Sc2InY2N5 (Immm), (010) surface, 7.0 Å film; DFT (PBEsol); surface energy: 1.12 J/m²
CdCl2 (P-3m1); vdW-DF-C09; shear modulus (Hill average): 12.56 GPa; Young's modulus (Hill average): 32.47 GPa; elastic constant C11: 60.10 GPa; elastic constant C12: 21.82 GPa; elastic constant C13: 15.35 GPa; elastic constant C33: 28.52 GPa
WC-type niobium mononitride; DFT-LDA; density of states within about 0.2 eV of the Fermi level: 0.122 states/eV per atom
InGa2AlP4 (Cm), neutral In-on-Al antisite, 32-atom cell; DFT (PBEsol); mean outward shift of the defect site's first shell of neighbours: 0.121 Å; largest shift of a host atom: 0.142 Å
NiFe (No. 166), (10-11) facet, 8.5 Å film; DFT (PBEsol); net moment: 1.64 μB per atom
MoGeSi (No. 107); DFT (PBEsol); lattice constant a: 3.244 Å; lattice constant c: 8.005 Å
MoReS4 (No. 6), two-dimensional crystal, 3 layers; r2SCAN+D3(BJ)-ATM; density of states within about 0.2 eV of the Fermi level: 0.505 states/eV per atom
BiSb3S3Te3 (No. 8), neutral Bi-on-Te antisite defect (BiTe) (5-fold site), 30-atom cell; PBE+D3(BJ); mean outward shift of the defect site's first shell of neighbours: -0.052 Å; largest shift of a host atom: 0.095 Å
Sn3S2Se4 (No. 12), two-dimensional crystal, 2 layers; HSE06@PBE; ionization potential: 6.69 eV
In2BrI (Amm2), (010) surface, 11.6 Å film; HSE06 hybrid DFT; theoretical band gap: 1.73 eV
Na2SeO (No. 123), neutral vacancy on the Se sublattice (VSe), 32-atom cell; PBE+D3(BJ) (remark: doubtful: the average over energy may be far from the value at the Fermi level itself, and can even change the other way); density of states within about 0.4 eV of the Fermi level: 0.498 states/eV per atom
Zr2SnGeO8 (No. 121); rigid-ion Morse (force field); volume: 11.0 Å³ per atom
β-lithium aluminide (No. 227), In atom occupying a Li lattice site (InLi), 1 in 16; PET-MAD-S 1.6 (machine-learned potential); substitution energy: 1.35 eV
Ti2GaAl (No. 47); PET-MAD-S 1.6 (machine-learned potential); energy of formation: -0.51 eV per atom
trisilver tetroxide (No. 14), (010) facet, 13.8 Å film; PBE+D3(BJ) (remark: doubtful: it includes the strain energy of another functional's geometry); surface energy: 1.23 J/m²
GaAlAsSb (Cm); PET-OMat-S (machine-learned potential); shear modulus (Hill average): 32.14 GPa; Young's modulus (Hill average): 80.36 GPa; Poisson's ratio (Hill average): 0.250; Vickers hardness (empirical estimate): 4.853 GPa; longitudinal speed of sound in a polycrystal: 4.603 km/s; transverse speed of sound in a polycrystal: 2.657 km/s
PbCdTe2 (R-3m); r2SCAN meta-GGA; theoretical gap between filled and empty levels: 0.000 eV
GaAlWO6 (No. 113), (100) facet, 6.9 Å film; DFT (PBEsol) (remark: doubtful: it includes the strain energy of another functional's geometry); surface energy: 1.34 J/m²
InGaS2 (P63mc), sheet, 2 layers; HSE06@PBE; theoretical band gap: 2.27 eV
In3P2As (No. 44); r2SCAN meta-GGA; energy of formation: -0.38 eV per atom
CuPbO2 (No. 99), two-dimensional crystal, 1 layer; DFT-LDA; theoretical band gap: 0.00 eV
MnFe4B2Si (No. 140); DFT (PBE); net moment: 1.01 μB per atom [expt.: MnFe4B2Si (alloy, tetragonal Cr5B3 type, I4/mcm): saturation moment per atom 1.065 μB (5 K, SQUID magnetometry)]
In5AlAs6 (P1), Mg substituting for In (site 2 of 5), 1 in 20; DFT-LDA (remark: doubtful: it includes the strain energy of another functional's geometry); substitution energy: 0.04 eV
HfTiMo2O8 (No. 3); DFT (PBE); density of states within about 0.4 eV of the Fermi level: 0.429 states/eV per atom; spin polarisation near the Fermi level: 75.67 %